Calculated properties

Formula	Space group	Theory	Result	observed
zirconium silicate	F4̄3m, #216	PBEsol	G_Hill 20.33 GPa; Young's modulus (Voigt–Reuss–Hill average) 57.39 GPa; elastic tensor component C11 125.5 GPa; elastic tensor component C12 98.85 GPa; elastic tensor component C44 27.00 GPa	ZrSiO4 (zircon, I41/amd): shear modulus 98.5 GPa (293 K, resonant ultrasound spectroscopy), Young's modulus 195 GPa (ceramic, 298 K, monolithic, average of four samples, flexure load-deflection)
NaMnAs	P4/nmm, #129	PET-OMat-S (machine-learned potential)	G_Hill 27.38 GPa; Young's modulus (Voigt–Reuss–Hill average) 66.66 GPa; Poisson's ratio (Hill) 0.217; longitudinal wave speed c_L in a polycrystal 4.085 km/s; transverse elastic wave velocity in the polycrystal 2.455 km/s; elastic-constant Debye temperature T_D 305.0 K	-